{"formula": "SrSn2P2", "sg": "No. 164", "xc": "PET-OMat-S (machine-learned potential)", "E_f [eV per atom]": -0.3}
{"formula": "half-Heusler ScNiSb", "xc": "LDA (VWN)", "calculated E_g (direct) [eV]": 1.299}
{"formula": "Sn2SbAs", "sg": "No. 123", "xc": "DFT (PBE)", "remark": "doubtful", "DOS near E_F (about ±0.4 eV) [states/eV per atom]": 0.445}
{"formula": "cubic sodium sulphide", "case": "-3% (110) biaxial strain", "xc": "DFT (PBEsol)", "speed of sound (longitudinal, polycrystalline) [km/s]": 5.539, "shear sound speed (polycrystalline) [km/s]": 3.108, "θ_D from the mean sound velocity [K]": 367.8}
{"formula": "GaBNP", "sg": "No. 156", "case": "+3.6% (0001) biaxial strain", "xc": "AM05", "average volume per atom [Å3/atom]": 12}
{"formula": "B2 cobalt aluminide", "xc": "DFT (PBEsol)", "unit-cell edge length a [Å]": 2.823, "mass per unit volume [g/cc]": 6.343, "avg. NN distance r_NN [Å]": 2.445, "minimum first-shell coordination distance d_min of Al [Å]": 2.445, "longest Al–X distance (X = first-shell neighbor) [Å]": 2.445, "observed": "a = 2.86 Å, density = 6.04 g/cm³ (cubic, theoretical density)"}
{"formula": "B2 PdCu", "sg": "Pm-3m", "case": "+2.4% biaxial strain in the (001) plane", "xc": "r2SCAN meta-GGA", "remark": "doubtful", "DOS near E_F (about ±0.2 eV) [states/eV per atom]": 0.596}
{"formula": "zinc telluride (ZnTe)", "sg": "No. 216", "case": "pressurized to 2 GPa", "xc": "WC", "electron effective mass m* [m0]": 0.09, "observed": "ZnTe (F-43m) at ambient pressure: electron mass = 0.13 m_e"}
{"formula": "magnesium oxide (MgO)", "sg": "No. 225", "case": "[001], [110] shear strain component = +1.5%", "xc": "PBE+D3(BJ)", "calculated E_g (direct) [eV]": 4.672, "observed": "unstrained MgO (Fm-3m): band gap = 7.77 eV (reflectance)"}
{"formula": "zinc-blende cadmium telluride", "sg": "No. 216", "xc": "optB88-vdW", "average volume per atom [Å3/atom]": 37, "observed": "volume = 34.01 Å³/atom (diffraction)"}
{"formula": "SrAg2Ge2", "sg": "No. 139", "xc": "DFT (PBEsol)", "remark": "without LO-TO splitting", "highest-frequency Γ mode without LO–TO splitting [cm-1]": 226}
{"formula": "GeSiO4", "sg": "No. 82", "xc": "DFT (PBEsol)", "electron effective mass m* [m0]": 0.55}